First-principles data

columbite TiO2
functional: PBEsol
volume: 10 Å³/atom
expt.: TiO2 (P42/mnm): volume 10.41 Å³/atom (diffraction)

In3AlGa2P6 (P31m)
functional: LDA
volume: 22 Å³/atom

Ga3Al4P2As5 (Cm, monoclinic), under biaxial strain of -1% in the (010) plane
functional: GFN1-xTB (tight binding)
volume: 22 Å³/atom

Pb2ZrSnO6 (Amm2, orthorhombic)
functional: PBEsol
volume: 14 Å³/atom